Compound	Space group	measured	Method	Result
RbMo2SbO8	Pcca	-	r2SCAN+rVV10	net magnetic moment μ 0.0 μB per atom
Cs2NaRhF6	Fm-3m	-	PBEsol	formation energy -2.4 eV per atom
ScOBr (scandium oxybromide)	No. 63	-	r2SCAN+rVV10	theoretical E_gap 3.7 eV
ScZnGe	No. 62	-	PBE	mass per unit volume 5.73 g/cm3; energy relative to the most stable decomposition products 0 meV per atom; E_coh 3.54 eV per atom; electronic density of states at the Fermi level N(E_F) 0.67 per eV per atom
Sr4NiAu	No. 14	-	r2SCAN	plasma frequency anisotropy ω_p,mid/ω_p,max along the principal axes 0.96; avg. imaginary dielectric constant from band-to-band transitions (800–2500 nm) 29.1; average C_abs/V of a small sphere in water (λ = 700–1350 nm) 8.7 μm² per μm³; average C_abs/V of a small sphere in water (λ = 400–700 nm) 46.0 μm² per μm³
LiBeSb	P63mc	-	PBEsol	formation energy -0.3 eV per atom
Ca4Pd7Ge6	No. 139	-	r2SCAN	average volume per atom 19 Å^3/atom
LiCa2Pd2	No. 71	-	r2SCAN	net magnetic moment μ 0.0 μB per atom
KInO2	R-3m	-	r2SCAN	average electron effective mass 0.33 m0
Rb2HgCl4	No. 123	-	r2SCAN+rVV10 with independent particles and HSE06's gap, at 589 nm	birefringence at 589 nm (if below the direct band gap) 0.177; real part of the refractive index at 589 nm (provided the direct gap exceeds the photon energy) 1.72
CsBrCl2 (cesium dichlorobromide)	No. 166	-	r2SCAN+rVV10	ω_max at Γ (LO shift excluded) 274 cm⁻¹; position of the strongest Raman peak between 150 and 450 cm⁻¹ 274 cm⁻¹; Raman scattering efficiency of the strongest peak in the 150–450 cm⁻¹ range 1041.5 10⁻⁹ per cm and steradian; total Raman dS/dΩ (non-LO modes, 150–450 cm⁻¹) 1041.5 10⁻⁹ per cm and steradian; area of the most intense Raman band in the 150–450 cm⁻¹ range as a percentage of the full-spectrum area 52 %
Y2CS	No. 166	-	r2SCAN	clamped-ion dielectric permittivity ε(∞) 14.81; lowest zone-center optical phonon frequency 137 cm⁻¹; frequency of the highest optical mode at the Γ point (LO–TO splitting included) 535 cm⁻¹
CaZnSn	No. 186	-	r2SCAN	phonon-limited resistivity at room temperature along the most conductive direction (r2SCAN) 31.96 micro-ohm cm; resistivity anisotropy ρ_max/ρ_min (r2SCAN) 1.93; electrical resistivity due to phonon scattering at 77 K, calculated with Ziman's formula and the r2SCAN functional 6.78 micro-ohm cm; temperature coefficient of resistivity (TCR) due to electron-phonon scattering at room temperature, calculated with r2SCAN 0.35 % per K; Drude relaxation time at room temperature 47.6 fs; plasma energy ħω_p (r2SCAN) 1.64 eV
NaGaTe2	I4/mcm	-	a calculation of effective masses (r2SCAN on HSE06+D3's structure, without spin-orbit coupling)	hole effective mass in the lightest direction 0.38 m0; highest hole effective mass in any crystal direction 1.11 m0; energy separation between the highest and second-highest valence bands at the VBM k-point 0.44 eV; minimum CB to CB+1 separation ΔE_min around the CBM 2.96 eV; minimum splitting between the top two valence bands near the VBM 0.18 eV; mean m* of the heavier charge carrier (r²SCAN) 0.49 m0
BaSn	No. 221	BaSn (Cmcm): volume 38.53 Å³/atom (diffraction)	r2SCAN	average volume per atom 38 Å^3/atom
SrCaSn	No. 62	volume 35.12 Å³/atom (diffraction)	HSE06	average volume per atom 35 Å^3/atom